DFT results

* HgCuAs (P4/nmm), at 1.5 GPa: PBE+SOC calculated band-gap energy 0.00 eV
* TiTaCV (R3m, No. 160): SCAN density of states within about 0.2 eV of the Fermi energy 0.926 states/eV per atom, avg. Fermi velocity vF 2.873 10⁵ m/s
* In7AlP6Sb2 (Pm, No. 6): PET-OMat-S (machine-learned potential) frequency of the lowest Γ-point optical mode (negative values denote imaginary frequencies) 27.24 cm-1
* HfZr3Nb2N6 (P3m1, No. 156), -1% biaxial strain parallel to (0001): PBEsol density of states within about 0.4 eV of the Fermi energy 0.372 states/eV per atom, half-trace of the in-plane stress tensor (compression negative) -5.005 GPa
* Cs2LiInCl6 (P4/mmm), +3.6% uniaxial strain along [110]: PET-MAD-S 1.6+D3(BJ) (machine-learned potential) strain energy 4.487 meV per atom, longitudinal stress in uniaxial tension (+) or compression (−) 1.412 GPa
* Sr2HfTiO6 (P4/mmm), at 3 GPa: mBJ (remark: doubtful) harmonic mean of the directional hole effective masses 1.553 m_e
* NdCo2Ag7 (I4/mmm): PBE ΔHf 0.36 eV/atom
* NaLiCrO4 (Cmcm, No. 63), applied [001]–[100] shear of +6.75%: PBEsol (remark: doubtful) conduction-band effective mass 5.49 m_e
* MoVS2Se2 (P3m1), -2.4% biaxial strain in the (0001) plane: PBE+D3(BJ) atomic volume 17.4 Å^3/atom
* YGa3Al4N8 (Pm, No. 6): PBEsol ΔHf -1.10 eV/atom
* ScTiO3 (R3m, No. 160): PBEsol ΔHf -2.98 eV/atom
* Cd6Hg2MgZnTe10 (Pm, No. 6), -1% biaxial strain parallel to (001): PBE (remark: doubtful: the gap is so narrow that the bands may be inverted) harmonic mean of the directional hole effective masses 0.093 m_e
* ordered Si0.5Ge0.25Sn0.25 (R3m, No. 160), uniaxial strain ε = -0.5% along [11-20]: GFN1-xTB (tight binding) strain energy 0.192 meV per atom, longitudinal stress in uniaxial tension (+) or compression (−) -0.449 GPa
* Pb2ZrTiO6 (P4mm, No. 99), -1% biaxial strain parallel to (100): rev-vdW-DF2 atomic volume 13.7 Å^3/atom
* Sn2CGe (Pmm2, No. 25), under an applied pressure of 4.5 GPa: PBEsol unit cell dimension a 3.192 Å, lattice constant b 4.267 Å, c-axis lattice parameter 5.872 Å, volumetric mass density 6.686 g cm⁻³, mean NN distance 2.199 Å, smallest first-neighbour distance of carbon 1.959 Å
* SbBP2 (P-4m2): r2SCAN atomic volume 18.1 Å^3/atom
* InGa7Se7S (P3m1, No. 156): LDA harmonic mean of the directional hole effective masses 0.244 m_e
* Pb2TiSnO6 (Pmm2, No. 25), -0.5% biaxial strain parallel to (001): PBE unit cell dimension a 4.014 Å, lattice constant b 7.963 Å, c-axis lattice parameter 4.332 Å, volumetric mass density 8.120 g cm⁻³, mean NN distance 2.062 Å, smallest first-neighbour distance of tin 2.026 Å
* Zr3HfO8 (I-42m), on the lattice of Zr3GeO8: PBE (remark: doubtful) avg. NN distance at the Hf site (4 neighbors) 2.052 Å
* CdSn3O4 (Cm, No. 8): vdW-DF-cx (remark: doubtful: it relaxed to a cell whose proportions differ from the given one's by over 8%) harmonic mean of the directional hole effective masses 1.311 m_e
* GaSb2PAs2 (I-4m2, No. 119): PET-MAD-S 1.6 (machine-learned potential) frequency of the lowest Γ-point optical mode (negative values denote imaginary frequencies) -73.78 cm-1
* ordered Hf0.5Zr0.5C (R-3m, No. 166): PBE ρ0 × λ (∥ c) 29.07 10⁻¹⁶ Ω m²
* Zn3S2Se (P63mc, No. 186): PBEsol E_rel (reference: P3m1 ordering, 33% unlike pairs) 0.021 meV per atom
* InGa2AlO6 (Cm): MACE-MPA-0 (machine-learned potential) bulk elastic modulus 142 GPa
* K2Ti7Cr2O19 (C2/m, No. 12): r2SCAN magnetization M 0.13 μB/atom
* beta-brass (CuZn): PBEsol atomic volume 12.4 Å^3/atom; vs experiment: volume 12.77 Å³/atom (diffraction)
* ordered Ge0.5Si2.5N4 (I-4, No. 82): PBE conduction-band effective mass 0.74 m_e
* AlBP2 (P3m1, No. 156), -2% biaxial strain parallel to (0001): HSE06@PBE calculated band-gap energy 1.05 eV
* MgZnSc4O8 (F-43m, No. 216): rigid-ion Morse (force field) (remark: without LO-TO splitting) maximum zone-center phonon frequency (no LO-TO splitting) 740 cm-1
* NbSe2, 2D sheet, isotropic in-plane strain of -0.5%: r2SCAN calculated band-gap energy 0.00 eV
* defect chalcopyrite ZnGa2Te4: PBE calculated band-gap energy 1.04 eV; vs experiment: band gap 1.35 eV (defect chalcopyrite, 298 K, structure assignment uncertain)
* SiO2 (Fd-3m): PET-OMat-S (machine-learned potential) atomic volume 17.3 Å^3/atom; vs experiment: volume 15.04 Å³/atom (diffraction)